Relaxed structures from a DFT study of interstitial N in BaTiO3 (R3m)

They can include metastable forms and reference structures, such as a clean host or a free molecule. Learned potentials proposed many of the starting structures, and made any amorphous part.

A periodic cell (Ba26NO78Ti26, charge +3), relaxed in r2SCAN:
131
Lattice="-2.8399 11.4772 -4.6628 -8.5196 -1.6396 -9.3255 -5.6797 6.5584 9.3255" pbc="T T T"
O -9.934 4.142 -11.569
O -9.955 9.049 -11.53
Ti -11.369 9.869 -10.561
Ba -8.537 -1.57 -9.28
Ba -8.536 8.265 -9.282
O -8.532 3.267 -9.224
O -9.948 5.767 -9.224
O -11.343 8.193 -9.179
O -12.816 10.704 -9.2
O -9.92 10.704 -9.193
O -7.137 10.707 -9.212
O -14.218 13.123 -9.194
Ti -8.529 1.682 -8.227
Ti -11.346 6.598 -8.195
Ti -8.553 11.543 -8.234
Ba -11.382 9.886 -6.972
Ba -5.696 10.218 -7.002
O -8.522 -0.001 -6.873
O -9.965 2.51 -6.871
O -7.078 2.517 -6.885
O -11.353 4.924 -6.857
Ba -8.548 4.915 -6.944
O -5.689 4.943 -6.944
O -12.778 7.437 -6.861
O -9.806 7.398 -6.874
O -6.768 7.373 -6.915
O -8.469 9.803 -6.853
O -12.78 12.349 -6.866
O -9.974 12.334 -6.882
N -5.694 7.785 -6.355
Ti -11.369 3.299 -5.884
Ti -5.689 3.314 -5.899
Ti -11.375 13.153 -5.912
Ti -8.685 8.349 -5.677
Ba -14.213 11.519 -4.654
Ba -8.536 1.666 -4.648
O -5.698 1.655 -4.56
Ba -11.379 6.583 -4.629
O -8.484 6.565 -4.556
O -9.954 9.039 -4.578
O -11.365 11.466 -4.554
Ba -8.522 11.549 -4.64
O -15.634 13.974 -4.571
O -9.929 4.148 -4.538
O -7.142 4.138 -4.537
O -4.246 4.14 -4.539
O -7.112 9.039 -4.524
O -4.276 9.044 -4.522
O -12.755 9.064 -4.543
O -5.692 11.466 -4.534
O -12.821 13.984 -4.542
Ba -5.693 6.421 -4.266
Ti -2.83 4.946 -3.552
Ti -5.696 9.852 -3.57
Ti -8.558 4.932 -3.546
Ti -11.476 9.94 -3.484
Ti -14.096 14.87 -3.472
Ba -11.348 13.163 -2.394
Ba -11.362 3.307 -2.301
Ba -5.696 3.307 -2.281
Ba -14.209 8.224 -2.309
Ba -8.524 8.213 -2.263
Ba -2.866 8.242 -2.261
O -12.788 10.677 -2.262
Ba -5.679 13.14 -2.306
O -4.254 0.939 -2.204
O -8.536 3.282 -2.222
O -2.842 3.334 -2.21
O -12.775 5.755 -2.214
O -9.973 5.768 -2.22
O -11.367 8.171 -2.221
O -5.687 8.187 -2.161
O -9.912 10.674 -2.249
O -7.108 10.679 -2.228
O -4.228 10.697 -2.203
O -14.217 13.101 -2.227
O -8.516 13.109 -2.23
O -12.793 15.598 -2.235
O -7.086 5.777 -2.139
O -4.285 5.783 -2.141
Ti -8.493 11.484 -1.28
Ti -2.847 1.771 -1.197
Ti -11.369 6.575 -1.232
Ti -14.282 11.527 -1.238
Ti -5.684 6.601 -1.115
Ba -8.509 4.959 0.028
Ba -2.851 4.968 0.05
Ba -11.363 9.768 -0.001
Ba -5.674 9.87 0.027
O -12.822 12.25 0.028
O -9.905 12.256 0.037
Ba -8.508 14.802 0.032
O -7.073 2.516 0.112
O -4.275 2.527 0.122
O -1.421 2.513 0.122
O -11.371 4.913 0.125
O -12.817 7.412 0.113
O -9.914 7.406 0.122
O -8.516 9.816 0.115
O -7.086 12.332 0.11
O -11.376 14.653 0.098
O -5.681 4.937 0.169
O -7.111 7.415 0.159
O -4.226 7.432 0.158
Ti -11.366 12.919 0.828
Ti -5.68 3.319 1.119
Ti -8.523 8.238 1.108
Ti -5.695 13.131 1.086
Ba -11.369 6.606 2.364
Ba -5.67 6.602 2.388
Ba -8.502 11.481 2.37
O -10.298 13.937 2.41
O -7.146 4.137 2.465
O -4.253 4.139 2.475
O -8.532 6.543 2.465
O -9.973 9.069 2.451
O -7.079 9.073 2.462
O -5.688 11.489 2.453
O -7.264 13.973 2.461
O -8.606 16.374 2.467
Ti -5.669 9.876 3.432
Ti -8.48 4.992 3.469
Ti -8.382 14.917 3.649
Ba -8.529 8.264 4.684
O -7.103 5.78 4.768
O -4.302 5.78 4.8
O -5.682 8.198 4.786
O -7.131 10.718 4.781
O -8.586 13.133 4.766
Ti -5.658 6.614 5.781
O -7.13 7.49 7.123

A periodic cell (Ba26NO78Ti26, atomic moments summing to 0.7 μB), relaxed in r2SCAN with forces of up to 0.13 eV/Å left:
131
Lattice="-2.8399 11.4772 -4.6628 -8.5196 -1.6396 -9.3255 -5.6797 6.5584 9.3255" pbc="T T T"
O -9.924 4.108 -11.574
O -9.98 9.024 -11.57
Ti -11.37 9.837 -10.589
Ba -8.538 8.197 -9.331
O -8.517 3.224 -9.249
O -9.977 5.744 -9.235
O -11.375 8.165 -9.238
O -12.813 10.664 -9.238
O -9.914 10.654 -9.226
O -7.128 10.659 -9.23
Ti -8.48 1.569 -8.343
Ti -11.377 6.559 -8.256
Ti -8.5 11.454 -8.228
N -10.137 2.261 -7.202
Ba -8.468 5.047 -7.026
Ba -11.369 9.832 -6.991
Ba -5.687 9.826 -6.995
O -8.524 -0.031 -6.919
O -7.079 2.438 -6.944
O -11.398 4.862 -6.907
O -5.698 4.89 -6.909
O -9.925 7.398 -6.903
O -7.123 7.416 -6.904
O -8.525 9.82 -6.899
O -12.762 12.307 -6.898
O -9.96 12.299 -6.873
O -9.64 2.964 -6.209
Ti -5.737 3.261 -5.928
Ti -8.529 8.206 -5.898
Ti -11.353 13.122 -5.874
Ti -11.511 3.32 -5.843
Ba -5.695 6.544 -4.666
Ba -11.374 6.577 -4.669
Ba -14.206 11.476 -4.674
Ba -8.527 11.487 -4.659
O -5.685 1.601 -4.563
O -7.166 4.093 -4.591
O -4.251 4.115 -4.572
O -8.517 6.565 -4.572
O -12.769 9.036 -4.581
O -9.972 9.04 -4.579
O -7.09 9.033 -4.575
O -4.296 9.019 -4.578
O -11.372 11.448 -4.56
O -5.686 11.437 -4.581
O -15.608 13.937 -4.57
O -12.812 13.938 -4.561
O -9.935 13.938 -4.566
Ba -8.445 1.551 -4.519
O -10.038 4.271 -4.355
Ti -8.555 4.934 -3.565
Ti -2.863 4.913 -3.602
Ti -11.37 9.833 -3.581
Ti -5.689 9.817 -3.589
Ti -14.206 14.751 -3.578
Ba -14.208 8.193 -2.372
O -2.848 3.24 -2.257
Ba -11.37 3.266 -2.306
Ba -5.694 3.278 -2.332
O -12.751 5.732 -2.272
O -4.293 5.756 -2.253
O -11.371 8.173 -2.257
Ba -8.532 8.201 -2.331
Ba -2.849 8.194 -2.342
Ba -5.737 13.041 -2.342
Ba -11.369 13.115 -2.334
O -4.239 0.82 -2.248
O -8.515 3.246 -2.212
O -9.924 5.794 -2.173
O -7.076 5.763 -2.237
O -5.688 8.178 -2.247
O -12.816 10.665 -2.244
O -9.936 10.659 -2.238
O -7.141 10.656 -2.239
O -4.247 10.667 -2.246
O -14.214 13.083 -2.238
O -8.54 13.068 -2.24
O -12.789 15.586 -2.234
Ti -2.839 1.635 -1.259
Ti -11.364 6.553 -1.266
Ti -5.699 6.558 -1.258
Ti -14.212 11.47 -1.264
Ti -8.544 11.461 -1.254
Ba -2.879 4.935 -0.059
O -1.362 2.406 -0.007
Ba -8.525 4.917 0.008
O -12.757 7.333 0.038
Ba -11.367 9.837 -0.007
Ba -5.693 9.833 -0.005
Ba -8.555 14.739 -0.002
O -4.274 2.473 0.082
O -11.366 4.872 0.09
O -5.697 4.895 0.072
O -9.932 7.407 0.107
O -7.137 7.399 0.088
O -4.247 7.392 0.088
O -8.535 9.818 0.091
O -12.758 12.315 0.082
O -9.972 12.304 0.09
O -7.083 12.307 0.088
O -11.369 14.728 0.087
O -5.7 14.731 0.06
Ti -5.663 3.299 1.093
Ti -8.545 8.199 1.08
Ti -11.358 13.12 1.073
Ti -5.69 13.117 1.07
Ba -11.365 6.548 2.332
Ba -5.72 6.569 2.316
Ba -8.539 11.466 2.327
O -7.177 4.105 2.408
O -4.404 4.104 2.417
O -8.541 6.534 2.422
O -9.98 9.035 2.428
O -7.09 9.036 2.42
O -4.297 9.028 2.417
O -5.692 11.451 2.412
O -9.927 13.937 2.416
O -7.133 13.943 2.412
O -8.532 16.356 2.415
Ti -8.535 4.91 3.402
Ti -5.697 9.844 3.398
Ti -8.526 14.739 3.405
Ba -8.546 8.201 4.649
Ba -8.523 18 4.64
O -7.095 5.746 4.745
O -4.321 5.721 4.724
O -5.695 8.158 4.745
O -7.134 10.666 4.744
O -8.528 13.087 4.74
Ti -5.729 6.565 5.75
O -7.128 7.363 7.046

A periodic cell (Ba26NO78Ti26, charge +2, atomic moments summing to 0.8 μB), relaxed in r2SCAN with forces of up to 0.11 eV/Å left:
131
Lattice="-2.8399 11.4772 -4.6628 -8.5196 -1.6396 -9.3255 -5.6797 6.5584 9.3255" pbc="T T T"
O -9.921 4.136 -11.559
O -9.961 9.039 -11.537
Ti -11.37 9.858 -10.561
Ba -8.541 -1.578 -9.285
Ba -8.529 8.255 -9.275
O -8.525 3.269 -9.219
O -9.946 5.767 -9.222
O -11.345 8.19 -9.184
O -12.822 10.697 -9.199
O -9.927 10.694 -9.196
O -7.143 10.701 -9.225
O -14.221 13.115 -9.196
Ti -8.521 1.681 -8.223
Ti -11.349 6.589 -8.201
Ti -8.555 11.531 -8.236
Ba -11.383 9.876 -6.971
Ba -5.692 10.192 -7.034
O -8.528 -0.013 -6.875
O -9.967 2.506 -6.872
O -7.093 2.479 -6.885
O -11.353 4.922 -6.862
Ba -8.524 4.932 -6.948
O -5.69 4.861 -6.938
O -6.842 7.33 -6.935
O -12.782 7.433 -6.864
O -9.815 7.398 -6.875
O -8.485 9.813 -6.855
O -12.783 12.34 -6.867
O -9.98 12.328 -6.882
N -5.698 7.817 -6.35
Ti -11.364 3.3 -5.887
Ti -5.69 3.303 -5.915
Ti -11.375 13.147 -5.912
Ti -8.656 8.339 -5.71
Ba -14.219 11.514 -4.653
Ba -8.537 1.66 -4.648
Ba -11.371 6.586 -4.636
O -9.941 9.031 -4.587
O -11.362 11.461 -4.555
Ba -8.518 11.539 -4.638
O -15.649 13.959 -4.584
O -5.701 1.634 -4.55
O -9.936 4.137 -4.539
O -7.152 4.12 -4.536
O -4.237 4.12 -4.54
O -8.505 6.55 -4.536
O -7.119 9.043 -4.517
O -4.27 9.047 -4.519
O -12.749 9.062 -4.543
O -5.691 11.465 -4.536
O -12.829 13.975 -4.545
Ba -5.692 6.405 -4.332
Ti -8.56 4.929 -3.551
Ti -2.829 4.939 -3.551
Ti -5.695 9.843 -3.579
Ti -11.46 9.928 -3.493
Ti -14.113 14.853 -3.483
Ba -11.35 13.153 -2.387
Ba -11.366 3.3 -2.301
Ba -5.696 3.3 -2.289
Ba -14.207 8.223 -2.307
Ba -8.523 8.212 -2.273
Ba -2.864 8.23 -2.272
O -12.784 10.677 -2.26
Ba -5.68 13.135 -2.308
O -12.797 15.598 -2.254
O -4.258 0.937 -2.202
O -8.541 3.273 -2.216
O -2.84 3.325 -2.206
O -12.774 5.759 -2.221
O -9.98 5.762 -2.214
O -11.364 8.174 -2.225
O -5.688 8.182 -2.173
O -9.914 10.674 -2.246
O -7.116 10.682 -2.219
O -4.233 10.69 -2.199
O -14.216 13.1 -2.23
O -8.52 13.11 -2.226
O -7.09 5.77 -2.144
O -4.283 5.775 -2.148
Ti -8.5 11.487 -1.265
Ti -2.844 1.754 -1.201
Ti -11.369 6.578 -1.233
Ti -14.26 11.524 -1.233
Ti -5.69 6.589 -1.143
Ba -8.513 4.953 0.024
Ba -2.846 4.963 0.044
Ba -11.363 9.797 0.004
Ba -5.68 9.862 0.025
O -12.807 12.268 0.037
O -9.926 12.275 0.047
O -11.378 14.688 0.032
Ba -8.517 14.797 0.039
O -7.077 2.508 0.109
O -4.276 2.522 0.124
O -1.419 2.511 0.125
O -11.382 4.902 0.118
O -12.815 7.409 0.108
O -9.921 7.401 0.114
O -8.523 9.817 0.117
O -7.092 12.328 0.111
O -5.68 4.93 0.158
O -7.115 7.413 0.151
O -4.224 7.428 0.152
Ti -11.368 13.009 0.861
Ti -5.679 3.315 1.115
Ti -8.533 8.23 1.109
Ti -5.699 13.127 1.088
O -7.142 4.138 2.445
Ba -11.371 6.594 2.36
Ba -5.674 6.597 2.376
O -9.964 9.032 2.448
Ba -8.53 11.494 2.368
O -10.232 13.896 2.388
O -4.252 4.138 2.47
O -8.532 6.538 2.452
O -7.08 9.067 2.458
O -5.694 11.485 2.452
O -7.256 13.967 2.454
O -8.586 16.383 2.462
Ti -5.681 9.871 3.428
Ti -8.486 4.972 3.452
Ti -8.412 14.902 3.614
Ba -8.531 8.25 4.68
O -7.091 5.781 4.754
O -4.298 5.781 4.794
O -5.679 8.199 4.78
O -7.124 10.705 4.781
O -8.566 13.116 4.783
Ti -5.655 6.613 5.773
O -7.124 7.49 7.122

A periodic cell (Ba26NO78Ti26, charge +5), relaxed in r2SCAN:
131
Lattice="-2.8399 11.4772 -4.6628 -8.5196 -1.6396 -9.3255 -5.6797 6.5584 9.3255" pbc="T T T"
O -9.911 4.127 -11.567
O -9.957 9.062 -11.53
Ti -11.224 9.951 -10.474
Ba -8.476 -1.553 -9.286
Ba -8.522 8.272 -9.322
O -8.524 3.25 -9.221
O -9.94 5.768 -9.219
O -11.356 8.187 -9.208
O -12.808 10.708 -9.212
O -9.94 10.684 -9.224
O -7.147 10.715 -9.207
O -14.215 13.12 -9.194
Ti -8.5 1.677 -8.224
Ti -11.384 6.594 -8.23
Ti -8.483 11.6 -8.203
Ba -5.6 10.256 -7.083
Ba -8.579 4.849 -6.953
O -7.229 7.283 -7.006
Ba -11.419 9.922 -6.986
O -8.504 -0.003 -6.87
O -9.968 2.491 -6.872
O -7.069 2.523 -6.892
O -11.372 4.899 -6.873
O -5.663 4.988 -6.899
O -12.805 7.419 -6.888
O -10.012 7.382 -6.889
O -9.967 12.328 -6.898
O -12.771 12.358 -6.865
O -8.499 9.738 -6.815
O -5.131 7.597 -6.602
N -6.338 7.805 -6.287
Ti -11.38 3.288 -5.897
Ti -5.664 3.31 -5.908
Ti -11.362 13.158 -5.909
Ti -8.905 8.236 -5.771
O -6.722 8.507 -5.305
Ba -14.189 11.517 -4.659
Ba -8.514 11.55 -4.654
O -5.697 1.649 -4.572
Ba -8.532 1.685 -4.64
Ba -11.418 6.546 -4.604
O -8.488 6.622 -4.588
O -12.727 9.057 -4.554
O -11.352 11.466 -4.553
O -15.579 13.974 -4.564
O -7.131 4.143 -4.536
O -4.194 4.092 -4.532
O -9.907 4.163 -4.544
O -4.196 9.037 -4.475
O -9.918 9.053 -4.518
O -5.716 11.36 -4.548
O -12.783 13.986 -4.54
Ba -5.569 6.288 -4.255
Ti -8.542 4.923 -3.543
Ti -2.76 4.923 -3.547
Ti -11.469 9.939 -3.489
Ti -14.054 14.866 -3.483
Ti -5.418 9.941 -3.348
Ba -11.324 13.156 -2.368
Ba -11.343 3.298 -2.307
Ba -5.678 3.296 -2.27
Ba -14.175 8.216 -2.301
O -5.71 8.213 -2.261
O -7.122 10.609 -2.314
O -12.778 10.67 -2.259
Ba -5.665 13.161 -2.301
O -4.277 0.911 -2.244
O -8.517 3.293 -2.232
O -2.825 3.314 -2.205
O -12.761 5.743 -2.221
O -9.954 5.77 -2.23
O -7.072 5.785 -2.152
O -11.358 8.166 -2.215
Ba -8.523 8.189 -2.247
Ba -2.797 8.213 -2.241
O -9.906 10.685 -2.225
O -4.237 10.702 -2.219
O -14.193 13.093 -2.22
O -8.496 13.092 -2.241
O -12.779 15.588 -2.224
O -4.267 5.781 -2.117
Ti -8.476 11.469 -1.293
Ti -2.803 1.779 -1.183
Ti -11.331 6.579 -1.23
Ti -14.243 11.522 -1.234
Ti -5.675 6.58 -1.123
Ba -8.487 4.954 0.025
Ba -2.835 4.962 0.049
Ba -11.342 9.779 -0.003
Ba -5.669 9.874 0.047
O -12.771 12.243 0.034
Ba -8.49 14.793 0.03
O -7.05 2.498 0.104
O -4.261 2.508 0.109
O -1.424 2.476 0.115
O -11.34 4.911 0.127
O -5.674 4.934 0.15
O -12.805 7.41 0.119
O -9.894 7.406 0.101
O -7.096 7.424 0.137
O -4.252 7.434 0.115
O -8.498 9.816 0.102
O -9.887 12.294 0.09
O -7.062 12.311 0.078
O -11.356 14.669 0.188
Ti -11.356 12.93 0.894
Ti -5.661 3.305 1.112
Ti -8.49 8.245 1.097
Ti -5.691 13.13 1.072
Ba -11.321 6.617 2.351
Ba -5.665 6.591 2.377
O -9.972 9.076 2.435
Ba -8.471 11.473 2.366
O -5.682 11.484 2.449
O -7.139 4.12 2.461
O -4.254 4.121 2.461
O -8.518 6.537 2.452
O -7.082 9.069 2.451
O -7.294 13.959 2.458
O -8.594 16.358 2.474
Ti -5.656 9.868 3.421
Ti -8.446 4.993 3.455
Ti -8.348 14.933 3.694
O -7.074 5.783 4.732
Ba -8.498 8.266 4.666
O -4.282 5.77 4.796
O -5.662 8.191 4.78
O -7.09 10.7 4.788
O -8.553 13.11 4.768
Ti -5.617 6.617 5.777
O -7.11 7.499 7.118

A periodic cell (Ba26NO78Ti26, charge +4, atomic moments summing to 0.8 μB), relaxed in r2SCAN:
131
Lattice="-2.8399 11.4772 -4.6628 -8.5196 -1.6396 -9.3255 -5.6797 6.5584 9.3255" pbc="T T T"
Ba -11.344 9.83 -13.967
O -9.906 8.973 -11.53
Ti -11.321 9.765 -10.511
Ti -9.034 4.612 -10.192
Ba -8.494 8.268 -9.255
O -8.585 3.221 -9.174
O -10.018 5.704 -9.182
O -11.333 8.181 -9.213
O -12.769 10.672 -9.209
O -9.884 10.668 -9.219
O -7.093 10.673 -9.223
O -14.172 13.097 -9.201
Ti -8.489 11.499 -8.231
Ti -8.51 1.468 -8.115
Ti -11.492 6.624 -8.096
O -5.706 4.916 -6.955
O -7.101 7.343 -6.962
Ba -11.33 9.867 -6.973
Ba -5.634 9.871 -6.968
O -8.474 -0.025 -6.893
O -9.95 2.466 -6.863
O -7.063 2.483 -6.882
O -11.347 4.904 -6.872
Ba -8.518 4.908 -6.87
O -12.746 7.404 -6.878
O -9.884 7.387 -6.891
O -8.478 9.794 -6.894
O -12.728 12.321 -6.869
O -9.936 12.314 -6.887
Ti -11.319 3.289 -5.876
Ti -5.671 3.29 -5.914
Ti -8.467 8.178 -5.934
Ti -11.321 13.125 -5.906
Ba -14.148 11.479 -4.666
Ba -8.452 11.49 -4.669
Ba -8.491 1.639 -4.627
O -5.657 1.619 -4.563
O -9.891 4.128 -4.556
O -7.101 4.128 -4.557
O -4.236 4.122 -4.585
O -8.487 6.538 -4.561
Ba -11.334 6.564 -4.629
Ba -5.656 6.568 -4.638
O -9.904 9.034 -4.584
O -7.035 9.014 -4.577
O -4.246 9.023 -4.545
O -12.72 9.093 -4.469
O -5.65 11.441 -4.55
O -11.312 11.485 -4.519
O -15.562 13.917 -4.509
O -12.776 13.969 -4.513
Ti -8.478 4.93 -3.559
Ti -2.875 4.907 -3.594
Ti -11.202 9.828 -3.614
Ti -5.661 9.825 -3.587
Ti -14.091 14.909 -3.58
Ba -10.976 13.328 -2.43
Ba -11.3 3.307 -2.329
Ba -5.665 3.277 -2.328
Ba -14.193 8.131 -2.31
Ba -8.467 8.202 -2.316
Ba -2.895 8.214 -2.302
Ba -5.657 13.089 -2.294
O -4.209 0.826 -2.23
O -2.828 3.237 -2.23
O -8.502 3.269 -2.216
O -4.276 5.749 -2.227
O -1.516 5.669 -2.21
O -12.728 5.783 -2.217
O -9.95 5.807 -2.221
O -7.058 5.766 -2.225
O -5.647 8.179 -2.217
O -11.359 8.259 -2.202
O -9.912 10.696 -2.218
O -7.107 10.662 -2.219
O -4.182 10.676 -2.204
O -8.425 13.104 -2.22
O -12.75 15.568 -2.24
O -12.888 10.933 -2.068
O -14.025 12.887 -2.072
N -12.978 12.189 -1.568
Ti -11.328 6.619 -1.26
Ti -2.816 1.635 -1.25
Ti -5.662 6.56 -1.242
Ti -8.471 11.462 -1.218
O -12.891 12.239 -0.22
Ba -8.457 4.958 0.002
Ba -5.682 9.853 0.021
Ba -8.435 14.791 0.032
O -6.989 2.522 0.065
O -4.237 2.478 0.105
O -1.372 2.456 0.132
Ba -2.977 4.824 0.101
O -11.326 4.927 0.094
O -5.64 4.922 0.108
O -12.793 7.41 0.127
O -9.901 7.412 0.112
O -7.11 7.409 0.117
O -4.227 7.419 0.139
Ba -11.289 9.818 0.074
O -8.5 9.83 0.109
O -9.967 12.324 0.098
O -7.05 12.315 0.129
O -11.345 14.715 0.096
Ti -5.586 3.314 1.092
Ti -8.499 8.202 1.09
Ti -5.635 13.127 1.094
Ti -11.12 13.243 1.255
Ba -8.475 11.486 2.349
O -4.213 4.121 2.439
O -7.072 4.183 2.447
O -8.512 6.544 2.449
Ba -11.321 6.582 2.375
Ba -5.676 6.573 2.372
O -9.949 9.056 2.436
O -9.898 13.947 2.41
O -7.035 9.053 2.456
O -5.64 11.45 2.469
O -7.089 13.959 2.477
O -8.466 16.362 2.479
Ti -8.477 4.967 3.463
Ti -5.721 9.884 3.48
Ti -8.356 14.83 3.532
Ba -8.508 8.204 4.68
O -7.062 5.753 4.776
O -4.26 5.761 4.788
O -5.646 8.181 4.778
O -7.086 10.664 4.766
O -8.496 13.081 4.782
Ti -5.644 6.579 5.759
O -7.085 7.395 7.105

A periodic cell (Ba12NO36Ti12, charge -1), relaxed in r2SCAN with forces of up to 0.25 eV/Å left:
61
Lattice="-5.6797 6.5584 -4.6628 2.8399 8.198 4.6628 5.6797 6.5584 -4.6628" pbc="T T T"
Ba 0.008 13.129 -9.309
Ba 0.005 9.836 -6.983
O 0.074 14.67 -6.959
O -2.841 9.832 -6.908
O 2.85 9.823 -6.921
O -1.413 12.299 -6.904
O 1.385 12.282 -6.931
O 1.428 17.222 -6.9
Ti -0.006 13.142 -5.927
Ba -0.009 6.569 -4.657
Ba 2.772 11.485 -4.733
O 2.839 6.52 -4.583
O -2.851 6.551 -4.562
O -1.413 9.036 -4.565
O 1.384 9.029 -4.588
O 4.257 9.038 -4.556
O -0.008 11.445 -4.56
Ba -2.828 11.49 -4.646
O 4.251 13.933 -4.575
O 1.445 13.956 -4.589
O 2.856 16.405 -4.586
O 1.409 18.872 -4.568
Ba 0.109 16.373 -4.516
Ti -0.005 9.831 -3.552
Ti 5.636 9.882 -3.529
Ti 2.865 14.679 -3.512
N 4.294 11.105 -2.613
Ba 2.739 8.079 -2.359
Ba -0.002 3.275 -2.313
O 1.385 5.73 -2.295
O -1.407 5.757 -2.263
Ba -2.838 8.197 -2.309
O 1.464 10.681 -2.262
Ba -0.007 13.122 -2.328
O 2.776 13.24 -2.258
Ba 5.765 13.21 -2.304
O 4.299 15.609 -2.252
O -0.002 8.181 -2.244
O -1.434 10.665 -2.247
O -2.827 13.086 -2.231
O -1.394 15.585 -2.231
O 1.392 15.627 -2.209
O 4.158 10.037 -1.723
Ti -0.029 6.497 -1.209
Ti 2.876 11.448 -1.232
Ti -2.838 11.451 -1.219
Ti -0.019 16.411 -1.186
Ti 5.689 16.408 -1.229
O 0.078 4.925 -0.033
Ba -0.004 9.829 0.004
O 1.409 2.505 0.06
O 1.458 7.394 0.091
O 4.251 7.429 0.058
O -1.385 12.311 0.076
O 1.402 12.342 0.056
O 4.29 12.286 0.052
O 2.725 9.842 0.221
Ti 2.86 8.226 1.084
Ti -0.004 13.108 1.079
Ti 5.667 13.093 1.098
O 1.404 9.051 2.468

A periodic cell (Ba12NO36Ti12, charge +1, atomic moments summing to 1.6 μB), relaxed in r2SCAN with forces of up to 0.22 eV/Å left:
61
Lattice="-5.6797 6.5584 -4.6628 2.8399 8.198 4.6628 5.6797 6.5584 -4.6628" pbc="T T T"
O 0.287 14.242 -7.189
O -2.874 9.831 -6.862
Ba 0.028 9.81 -6.943
O 2.852 9.774 -6.86
O -1.453 12.26 -6.903
O 1.41 17.236 -6.923
O 1.412 12.137 -6.783
Ti 2.901 8.219 -5.834
Ti -2.754 8.26 -5.756
Ti 0.112 12.882 -5.602
Ba 0.015 6.557 -4.598
O -1.487 8.99 -4.586
Ba -2.823 11.498 -4.601
Ba 2.881 11.477 -4.602
O -1.441 13.915 -4.601
O 1.347 13.888 -4.6
O -2.907 6.547 -4.511
O 2.839 6.551 -4.542
O 1.369 9.03 -4.544
O 4.284 9.049 -4.542
O -0.052 11.428 -4.523
O 4.202 13.971 -4.539
O 2.8 16.357 -4.541
Ba 0.038 16.508 -4.433
Ti 5.716 10.001 -3.65
Ti -2.856 4.928 -3.503
Ti 2.963 4.998 -3.442
Ti 0.108 9.785 -3.377
Ti 2.928 14.775 -3.448
Ba 0.013 3.293 -2.331
Ba 2.791 8.204 -2.279
O 1.354 10.64 -2.276
O 4.187 10.82 -2.288
O -2.852 13.049 -2.251
Ba 5.712 13.164 -2.267
O -1.407 5.768 -2.218
O 1.387 5.777 -2.234
Ba -2.772 8.184 -2.242
O -0.023 8.214 -2.244
O -1.464 10.639 -2.211
Ba -0.002 13.14 -2.215
O 2.768 13.145 -2.227
O 1.351 15.591 -2.192
O 4.237 15.571 -2.235
N 5.413 8.685 -2.011
Ti 0.051 6.564 -1.187
Ti -2.83 11.45 -1.213
Ti 2.955 11.551 -1.132
Ba -2.826 14.68 -0.106
O 1.36 2.533 0.087
O -0.01 4.994 0.06
O 1.387 7.391 0.055
O 2.836 9.815 0.058
Ba 0.025 9.862 0.076
O -1.422 12.291 0.119
O 1.359 12.325 0.126
O 4.208 12.302 0.06
O 7.059 12.32 0.11
Ti 2.931 8.231 1.119
O 1.372 9.034 2.437
O 4.183 8.986 2.359

A periodic cell (Ba12NO36Ti12, atomic moments summing to 0.7 μB), relaxed in r2SCAN with forces of up to 0.22 eV/Å left:
61
Lattice="-5.6797 6.5584 -4.6628 2.8399 8.198 4.6628 5.6797 6.5584 -4.6628" pbc="T T T"
Ba -0.003 13.122 -9.24
O -2.805 9.882 -6.966
O -1.386 12.273 -6.965
O 1.491 12.292 -6.973
Ba -0.004 9.855 -6.945
O 0.03 14.725 -6.914
O 1.417 17.236 -6.917
Ti -2.925 8.187 -5.693
Ti 2.807 8.182 -5.691
Ti 0.026 13.219 -5.727
O 1.364 8.877 -4.884
O 2.887 6.611 -4.653
Ba 2.914 11.588 -4.729
O 2.859 16.451 -4.654
O -2.8 6.614 -4.637
Ba 0.004 6.597 -4.563
O -4.215 9.006 -4.63
O -1.431 9.043 -4.608
O 4.255 9.049 -4.583
O 0.019 11.46 -4.584
O -1.335 13.921 -4.629
O 1.436 13.928 -4.64
Ba 0.012 16.41 -4.556
O 1.473 18.867 -4.639
Ti -0.131 9.923 -3.491
Ti -2.91 4.877 -3.428
Ti 5.574 9.942 -3.412
Ti 2.873 4.907 -3.327
Ti 2.846 14.747 -3.316
O 1.747 10.138 -3.024
O 4.305 15.536 -2.376
O -2.779 3.34 -2.334
O 1.5 5.739 -2.29
O -1.327 5.795 -2.264
Ba -2.863 8.221 -2.278
O 0.039 8.22 -2.254
O -1.505 10.675 -2.312
O 4.31 10.668 -2.27
Ba 5.691 13.139 -2.254
Ba -0.055 13.215 -2.25
O 2.877 13.156 -2.312
O -1.373 15.629 -2.271
O 1.504 15.575 -2.317
Ba 0.004 3.304 -2.206
Ba 2.929 8.089 -2.198
N 1.285 10.874 -2.038
Ti -0.055 6.672 -1.163
Ti -2.905 11.415 -1.095
Ti 2.908 11.555 -0.882
O -1.344 7.377 0.001
O 2.892 9.915 0.035
O 0.035 4.888 0.103
Ba 2.808 4.95 0.077
O 1.484 7.422 0.073
Ba -0.031 9.845 0.114
O -1.344 12.336 0.053
O 1.526 12.363 0.092
O 4.329 12.355 0.061
Ti 2.767 8.189 1.289
O 1.494 9.04 2.344
O 2.861 6.633 2.359
